- Al2Fe5Cr (space group I4/mmm): r²SCAN (remark: doubtful: it relaxed to a cell whose proportions differ from the given one's by over 8%) speed of sound (shear waves, polycrystal) 3.152 km s⁻¹, Debye temperature from elastic wave velocities 455.3 K
- CaSrO4 (space group C2): AM05 speed of sound (shear waves, polycrystal) 3.264 km s⁻¹, Debye temperature from elastic wave velocities 451.7 K
- BiAgCa2Se4 (space group P2/m): r²SCAN speed of sound (shear waves, polycrystal) 2.158 km s⁻¹, Debye temperature from elastic wave velocities 242.6 K
- IrCo2PdGa4 (space group R-3m): PBEsol speed of sound (shear waves, polycrystal) 2.227 km s⁻¹, Debye temperature from elastic wave velocities 318.5 K
- NiPtBa2Sb2 (space group P-6m2): r²SCAN speed of sound (shear waves, polycrystal) 1.872 km s⁻¹, Debye temperature from elastic wave velocities 202.4 K
- Ti2ZrHfAs2 (space group Cmmm): MACE-MPA-0 (machine-learned potential) speed of sound (shear waves, polycrystal) 3.108 km s⁻¹, Debye temperature from elastic wave velocities 398.8 K
- Li2S (space group P6_3/mmc): PBEsol+D3(BJ) speed of sound (shear waves, polycrystal) 3.993 km s⁻¹, Debye temperature from elastic wave velocities 538.0 K
- Zn2SrO3 (space group Immm): r²SCAN speed of sound (shear waves, polycrystal) 3.181 km s⁻¹, Debye temperature from elastic wave velocities 458.4 K
- AlB3N4 (space group Cm): rev-vdW-DF2 speed of sound (shear waves, polycrystal) 5.425 km s⁻¹, Debye temperature from elastic wave velocities 884.0 K
- GaN (space group P4_2/mnm): PBEsol speed of sound (shear waves, polycrystal) 3.889 km s⁻¹, Debye temperature from elastic wave velocities 565.5 K [lab value: GaN (P63mc): transverse speed of sound = 4.444 km/s (single crystal, average of measured single-crystal elastic constants), Debye temperature = 653 K (single crystal, from elastic constants, average of measured single-crystal elastic constants)]
- CuHf3 (space group P4/mmm): PBEsol speed of sound (shear waves, polycrystal) 2.013 km s⁻¹, Debye temperature from elastic wave velocities 251.8 K
- Pt2MoW (space group Cmmm): r²SCAN speed of sound (shear waves, polycrystal) 2.906 km s⁻¹, Debye temperature from elastic wave velocities 388.8 K
- Cr2WCo5 (space group Cmmm): r²SCAN (remark: doubtful) speed of sound (shear waves, polycrystal) 3.071 km s⁻¹, Debye temperature from elastic wave velocities 448.6 K
- Al2Ru (space group Cmcm): vdW-DF2 speed of sound (shear waves, polycrystal) 3.544 km s⁻¹, Debye temperature from elastic wave velocities 479.9 K [lab value: Al2Ru (orthorhombic TiSi2 type, Fddd): Debye temperature = 520 K (ceramic, from elastic constants, ultrasonic pulse echo)]
- GaCr7 (space group I4/mmm): PBEsol (remark: doubtful) speed of sound (shear waves, polycrystal) 3.833 km s⁻¹, Debye temperature from elastic wave velocities 554.1 K
- Ca2Ge4Se3S3 (space group P2/m): LDA speed of sound (shear waves, polycrystal) 3.194 km s⁻¹, Debye temperature from elastic wave velocities 379.7 K